We ran GFN1-xTB (tight binding) on Al4As3Sb [P-43m] (+1.5% biaxial strain in the (001) plane, other dimensions held) and found that its minimum optical phonon frequency ω_min at the Γ point (imaginary modes negative) is 31.04 cm⁻¹.
When cubic BaTiO3 [Pm-3m] (at 3 GPa) is calculated with GW (G₀W₀@PBE), the computed bandgap energy is 3.06 eV. In the lab, BaTiO3 (Pm-3m) at ambient pressure shows a band gap of 3.41 eV (thermal gap from high-temperature equilibrium conductivity (above 600 C), conductivity minimum vs PO2).
We ran rev-vdW-DF2 on Cl4MoN4Ta4 [P3m1] and found that its lattice parameter a is 3.144 Å, its c-axis length is 25.40 Å, its density is 7.770 g/cc and its mean distance to the closest neighbouring atom is 2.221 Å.
We ran DFT (PBE) on TaReSe3Te [P3m1] (at 6 GPa) and found that its density of states N(E) averaged over approximately EF ± 0.2 eV is 0.809 states/eV per atom.
We ran DFT (PBEsol) on the tantalum niobium phosphide TaNb2P3 [I4/mmm] (at 12 GPa) and found that its volume change is -5.643 %.
We ran PBE+D3(BJ) on the zinc zirconium iodide ZnZrI6 [R3] (+4.5% shear strain between [11-20] and [1-100]) and found that its mean distance to the closest neighbouring atom is 2.815 Å, its shortest Zn–neighbor distance in the first coordination shell is 2.778 Å and its d_max from Zn to its first coordination shell is 2.923 Å.
We ran PBE0@PBE on γ-Si3N4 [Fd-3m] and found that its computed bandgap energy is 5.36 eV. In the lab, it shows a band gap of 4.8 eV (cubic spinel, powder, soft X-ray absorption and emission spectroscopy).
We ran WC on the sodium antimonide Na3Sb [Pmm2] (on the lattice of Ag3Sb) (remark: doubtful) and found that its density of states N(E) averaged over approximately EF ± 0.2 eV is 0.257 states/eV per atom.